compound & symmetry & functional & volume [Å³ per atom] & expt. \\
\hline
PtPdSi2 & P2_1/m & DFT-PBE & 15.2 & - \\
Ge5SiAsP5 & Cm & r2SCAN+D3(BJ) & 21.4 & - \\
PtOSe & P3m1 & vdW-DF-cx & 14.9 & - \\
Lu4Se3S & Pm-3m & DFT-PBE & 21.7 & - \\
ordered Sn0.5Si0.5C & P-4m2 & DFT-PBEsol & 12.9 & - \\
MgCdCo4O8 & F-43m & DFT-PBE & 10.3 & - \\
LiNiO2 & I41/amd & DFT-PBE & 8.4 & - \\
Ge5SiP6 & Cm & PET-OMat-S+D3(BJ) (machine-learned potential) & 19.3 & - \\
Tl3SbS3 & R3m & MACE-MPA-0 (machine-learned potential) & 30.3 & - \\
In4Ga2Al3Sb3As6 & Cm & DFT-PBEsol & 27.1 & - \\
In4Se3 & Pnnm & DFT (LDA) & 26.0 & - \\
Co2Pd & I4/mmm & MEAM (force field) & 12.3 & - \\
ZrTi2C & P6_3/mmc & DFT-PBEsol & 15.1 & - \\
PdNiGe2 & P2_1/m & DFT-PBEsol & 14.5 & - \\
ordered Ba2MgInSi0.5Ge1.5 & Fmm2 & DFT (r2SCAN) & 31.3 & - \\
L12 PtAu3 & Pm-3m & DFT-PBE & 17.3 & - \\
Li3Al2GaS6 & C2 & PBEsol+D3 & 17.7 & - \\
tetragonal PbTiO3 & P4mm & DFT-PBE & 14.1 & volume = 12.62 Å³/atom (298 K, diffraction) \\
ZrSi2O6 & C222 & DFT-PBE & 17.5 & - \\
HfO2 & Pca21 & SevenNet-l3i5 (machine-learned potential) & 11.3 & HfO2 (P21/c): volume = 11.53 Å³/atom (diffraction) \\
Li3Bi & P6_3/mmc & PET-OMat-S (machine-learned potential) & 21.2 & - \\
Y2Sc2InGa2N7 & Imm2 & PET-OMat-S (machine-learned potential) & 12.3 & - \\
In2SSe & Cm & PET-MAD-S 1.6+D3(BJ) (machine-learned potential) & 27.8 & - \\
ScInO3 & C2/m & DFT-PBE & 12.9 & - \\